DFT results

crystal & space group & case & theory & remark & calculated bandgap energy [eV] & lab value \\
\hline
ZrNbSi & No. 46 & - & HSE03+SOC & - & 0.00 & - \\
YRu2GeSi & I4mm & +2% biaxial strain in the (001) plane & WC & - & 0.00 & - \\
Li$_2$BaAsP & No. 107 & - & HSE & - & 0.85 & - \\
Ta2Ru2CN & Pm & - & HISS & - & 0.00 & - \\
B$_2$Cl$_3$I$_3$ & No. 6 & P = 4.5 GPa & evGW0@r2SCAN & - & 4.62 & - \\
NiAs-type SnCu & No. 194 & - & HSE & - & 0.00 & - \\
GeSi$_3$ & No. 63 & - & HSE & - & 1.07 & - \\
CaZnOS & No. 186 & - & HSE & - & 3.96 & band gap 3.7 eV (experimental value quoted from Sambrook et al. 2007) \\
CdZnSeTe & No. 156 & - & HSE & - & 0.97 & - \\
ZrRuCoSi$_2$ & No. 119 & - & LDA & - & 0.00 & - \\
InGa3AlN5 & R3m & +0.8% biaxial strain in the (0001) plane & HISS & - & 2.86 & - \\
HfMoSi$_2$C$_4$ & No. 156 & -1% equibiaxial strain in (0001) & r2SCAN+SOC & - & 0.00 & - \\
MgAl$_2$SnO$_6$ & No. 146 & - & HSE & - & 5.16 & - \\
Sr$_2$Ti$_2$SnO$_8$ & No. 12 & - & GW (G0W0@PBEsol) & - & 5.19 & - \\
AuCu$_2$SbS$_4$ & No. 121 & - & r2SCAN+SOC & - & 0.00 & - \\
Sc$_6$WO$_{12}$ & No. 148 & under +1.8% shear between [1$\bar{1}$00] and [0001] & HSE & - & 4.77 & - \\
Sr$_2$AlTaO$_6$ & No. 87 & - & HSE & - & 5.27 & - \\
HfAl$_7$ & No. 225 & constrained to the HfGa$_7$ lattice & HSE & - & 0.00 & - \\
LiAlSnPbO$_6$ & No. 146 & - & HSE & - & 2.66 & - \\
SnGeSeTe & No. 99 & P = 3 GPa & WC & - & 0.00 & - \\
MgSbO$_2$F & No. 11 & - & LDA & - & 3.29 & - \\
MgSc$_2$Co$_2$ & No. 71 & P = 1.5 GPa & rVV10+U & - & 0.00 & - \\
Ti$_2$Pt$_2$Au$_2$InAl & No. 115 & constrained to the Ti$_2$Pt$_2$Cu$_2$InAl lattice & r²SCAN & - & 0.00 & - \\
Ti$_2$TaMo$_3$ & No. 35 & - & r²SCAN & - & 0.00 & - \\
Ga2Al2N3P & Cmm2 & +1.5% biaxial strain in the (001) plane, other dimensions held & TPSSh & - & 0.73 & - \\
rhombohedral MoS$_2$ & - & under +1.2% shear between [1$\bar{1}$00] and [0001] & r2SCAN+D3(BJ) & - & 1.00 & - \\
MgBe$_4$S$_2$Se$_3$ & No. 160 & - & rVV10 & - & 2.64 & - \\
BaCa$_2$F$_6$ & No. 71 & constrained to the BaPb$_2$F$_6$ lattice & r2SCAN+rVV10 & - & 6.79 & - \\
ZnSc$_2$Zr & No. 123 & - & HSE & - & 0.00 & - \\
Y6WO12 & R-3 & -3% biaxial strain in the (11-20) plane & HSE & - & 4.46 & - \\
NaAg$_3$ZrSe$_4$ & No. 215 & - & HISS & - & 2.47 & - \\
Sn2TiSe4S2 & C2/m & - & r²SCAN & doubtful: the gap is so narrow that the bands may be crossed or inverted & 0.04 & - \\